DFT results

When TlGaSe2 (C2/c) is measured, the volume is 28.00 Å³/atom (diffraction). monoclinic thallium gallium selenide was studied in OFR2, where its cell volume per atom equals 27.6 Å³/atom.
Experimentally, K2Mg(CO3)2 (R-3m) has a bulk modulus of 57 GPa (single crystal, synchrotron single-crystal XRD in a diamond-anvil cell). dipotassium magnesium dicarbonate in R-3m was studied in HSE06+D3, where its K0 equals 67 GPa.
Within rev-vdW-DF2, A15 V3Sn is found to have a magnetic moment per atom of 0.00 μ_B/atom.
EuMg2Sb2 in P-3m1 was studied in revPBE+D3, where its spin magnetic moment μS on the europium atom equals 6.83 Bohr magnetons.